Within mBJ, α-CsSnI3 (Pm-3m) is found to have a computed min. direct gap of 0.722 eV. Within CHGNet 0.3.0 (machine-learned potential), TiO2 (P42/nmc) is found to have a mean atomic volume of 10.4 Å^3/atom. In the lab, TiO2 (P42/mnm) shows a volume of 10.38 Å³/atom (diffraction). Within GGA-PBEsol, Fe1 Ni6 Pt1 (P4/mmm) is found to have a DOS within ~0.2 eV of E<sub>F</sub> of 1.253 states/eV per atom, a spin polarization near E<sub>F</sub> of -62.20 % and a maximum spin magnetic moment on a single atom of 2.796 μB. Within GGA-PBEsol, KSn2NF2 (P-6m2) (at 2 GPa) is found to have a cell parameter a of 3.368 Å, a c of 10.13 Å, a ρ of 5.483 g/cm3, an average distance from each atom to its closest neighbor of 2.504 Å and a ⟨d⟩ from the N site to its 6 NNs of 2.461 Å. Within r²SCAN, N2 V1 Zr1 (R-3m) (at 4 GPa) is found to have a DOS within ~0.2 eV of E<sub>F</sub> of 0.477 states/eV per atom and a mean magnitude of the group velocity on the Fermi surface of 4.361 10⁵ m/s. Within PET-MAD-S 1.6 (machine-learned potential), In2 N4 Sc1 Y1 (R-3m) (33% unlike-species pairs, R-3m ordering) is found to have an enthalpy of formation of -1.01 eV/atom. Within GGA-PBEsol, a two-dimensional crystal of Mg1 O1 is found to have a computed energy band gap of 3.04 eV. A two-dimensional crystal of Ga1 In3 S1 Se3 (strained +1.5% along both in-plane axes) was studied in GGA-PBEsol, where its CBM depth below vacuum equals 4.63 eV. Co1 Ni4 Si10 (C2/m) was studied in MACE-MPA-0 (machine-learned potential), where its bulk elastic modulus equals 176 GPa. Within PBE+D3(BJ), Mo1 S2 Se2 W1 (P3m1) (-2% uniaxial deformation along [11-20]) is found to have a cell parameter a of 3.207 Å, a c of 24.92 Å, a ρ of 7.598 g/cm3, an average distance from each atom to its closest neighbor of 2.449 Å, a minimum first-shell coordination distance d<sub>min</sub> of Mo of 2.394 Å and a longest Mo bond length in the first coordination shell of 2.529 Å. Within PET-OMAD-S (machine-learned potential), Si5 Sn1 (P-3m1) is found to have a mean atomic volume of 22.1 Å^3/atom. half-Heusler TiNiSi was studied in PBE+SOC, where its Poisson's ratio from the Hill-averaged bulk and shear moduli equals 0.253, its longitudinal wave speed c<sub>L</sub> in a polycrystal equals 7.396 km/s, its transverse acoustic velocity v<sub>T</sub> in polycrystalline form equals 4.256 km/s and its θ<sub>D</sub>^el equals 577.5 K. Within LDA, Bi3 Ge1 Sb1 Te7 (P3m1) (-2.25% (0001) biaxial strain) is found to have an electron effective mass m* of 0.11 mₑ. Within GGA-PBEsol, cubic RbPbBr<sub>3</sub> (Pm-3m) (at 4 GPa) is found to have a mean atomic volume of 35.3 Å^3/atom. Within GGA-PBEsol, Al3 Ga2 In1 P6 (Pm) is found to have a ⟨d⟩ from the P site to its 4 NNs of 2.394 Å. Within HSE06@PBE, F8 Pb1 Sn1 Sr2 (P4mm) (constrained to the Ba<sub>2</sub>PbSnF<sub>8</sub> lattice) is found to have a computed min. direct gap of 4.622 eV. Within SevenNet-0 (machine-learned potential), HfCo2GeSi4 (Pm) is found to have a bulk elastic modulus of 123 GPa. Within GGA-PBEsol, Ge1 V3 (P6<sub>3</sub>/mmc) is found to have a net magnetization of 0.03 μB/atom. C1 O4 Si1 (P-6m2) was studied in MACE-MPA-0 (machine-learned potential), where its enthalpy of formation equals -1.80 eV/atom. Within PET-OMAD-S (machine-learned potential), Al8 Co3 Ni4 Rh1 (P4/mmm) (+2.4% uniaxial deformation along [001]) is found to have a mean atomic volume of 11.8 Å^3/atom. Within PET-OMat-S (machine-learned potential), MgCuPI (P4/mmm) is found to have a lowest optical phonon frequency at Γ (imaginary shown as negative) of -111.5 cm-1. Within MACE-MPA-0 (machine-learned potential), O7 Sc1 Si2 Y1 (C2) is found to have a G<sub>VRH</sub> of 63.60 GPa, a VRH-averaged elastic modulus E of 165.9 GPa, a Poisson's ratio from the Hill-averaged bulk and shear moduli of 0.304, a longitudinal wave speed c<sub>L</sub> in a polycrystal of 7.880 km/s, a transverse acoustic velocity v<sub>T</sub> in polycrystalline form of 4.181 km/s and a θ<sub>D</sub>^el of 598.9 K. Within vdW-DF-C09, β-Si<sub>3</sub>N<sub>4</sub> (initial structure: P63) is found to have a structural energy difference relative to the P31c form of -1.63 meV/atom. 6H-SiC (P63mc) (-1% biaxial strain in the (10-10) plane) was studied in GFN1-xTB (tight binding), where its electron effective mass m* equals 0.59 mₑ. When unstrained SiC (6H, P63mc) is measured, the electron mass is 0.61 m_e. Within PET-MAD-S 1.6 (machine-learned potential), Hf1 N1 Si1 Zr1 (R3m) is found to have a bulk elastic modulus of 163 GPa. t-HfO<sub>2</sub> was studied in HSE06@PBE, where its computed energy band gap equals 6.41 eV. Experiment gives HfO2 (phase not stated) a band gap of 5.55 eV. Within LDA, Hf1 Pd1 Te4 (P2/m) (remark: doubtful: it includes the strain energy of another functional's geometry) is found to have an enthalpy of formation of -0.46 eV/atom. Within SevenNet-l3i5 (machine-learned potential), Al2 Ga1 In1 Se6 (R3) is found to have a bulk elastic modulus of 56 GPa. Within rev-vdW-DF2, WMoSeSTe2 (P3m1) is found to have a directionally averaged hole effective mass (harmonic mean) of 1.075 mₑ. Within PBE0@PBE, Ba1 Hf1 Mo1 O6 (F-43m) is found to have a computed min. direct gap of 3.780 eV. Within GFN1-xTB (tight binding), TaW2MoSe8 (Pmm2) (+1% biaxial strain in the (010) plane) is found to have a mean atomic volume of 19.1 Å^3/atom. Within GGA-PBEsol, K1 La1 O6 Ru2 (P4/mmm) (under +2.4% shear between [110] and [001]) is found to have an average distance from each atom to its closest neighbor of 2.088 Å, a minimum first-shell coordination distance d<sub>min</sub> of O of 1.861 Å and a longest O bond length in the first coordination shell of 1.997 Å.